Calculated properties

## vacancy-ordered double perovskite Cs2SnBr6 in Fm-3m, on the r2SCAN+rVV10 structure
G0W0 from r²SCAN, plus r²SCAN's shift by spin-orbit coupling results
calculated Eg^dir: 3.50 eV

## alpha-ClIn, structure relaxed with r2SCAN+rVV10
B3LYP results
remark: it relaxed far from the starting structure
calculated Eg^dir: 3.19 eV

## monoclinic WO3 in P21/c, on the r2SCAN structure
G0W0 from r²SCAN, plus r²SCAN's shift by spin-orbit coupling results
calculated Eg^dir: 3.05 eV
lab value: smallest direct gap = 3.5 eV (direct optical gap, photoelectrochemical)

## Ba4Ga5LiSe12 in P-421c, No. 114, structure relaxed with r2SCAN+rVV10
G0W0 from r²SCAN, plus r²SCAN's shift by spin-orbit coupling results
calculated Eg^dir: 3.35 eV

## spinel ZnCr2S4 in Fd-3m
rVV10 results
calculated Eg^dir: 0.95 eV

## marcasite-type As2Ru
hybrid DFT (HSE06) results
calculated Eg^dir: 1.59 eV

## Ag8GeS6 in Pna21, No. 33, single point on the r2SCAN geometry
B3LYP results
calculated Eg^dir: 1.88 eV
lab value: band gap = 1.39 eV (single crystal, photocurrent quantum yield spectra)

## H3InO3 in R-3, No. 148, single point on the r2SCAN geometry
CAM-B3LYP results
calculated Eg^dir: 7.85 eV
lab value: H3InO3 (cubic, Im-3): band gap = 4.99 eV (powder, UV-vis diffuse reflectance)

## β-P4Ru in P-1, No. 2
r²SCANh results
calculated Eg^dir: 2.08 eV
lab value: band gap = 0.64 eV (h, triclinic, powder, 400 to 550 K, thermal gap, twice the resistivity activation energy, resistivity vs temperature)

## Cs2Hg3S4 in Ibam, No. 72
SCAN results
calculated Eg^dir: 2.30 eV
lab value: band gap = 2.81 eV (direct)

## orthorhombic Cd2O4Sn, single point on the r2SCAN geometry
r²SCANh results
calculated Eg^dir: 1.93 eV

## Cs2CdGe3Se8 in P212121
PBE0 results
calculated Eg^dir: 3.33 eV
lab value: band gap = 2.49 eV (orthorhombic)

## LiSrAl3N4 in P-1, on the r2SCAN structure
G0W0 from r²SCAN, plus r²SCAN's shift by spin-orbit coupling results
calculated Eg^dir: 5.11 eV

## CrF2 in P21/c, No. 14
B3LYP results
calculated Eg^dir: 4.13 eV

## sanmartinite (O4WZn), single point on the r2SCAN geometry
r²SCAN0 results
calculated Eg^dir: 5.49 eV

## rock-salt NY in Fm-3m, No. 225
HSEsol results
calculated Eg^dir: 1.41 eV
lab value: smallest direct gap = 1.45 eV (powder, optical absorption edge)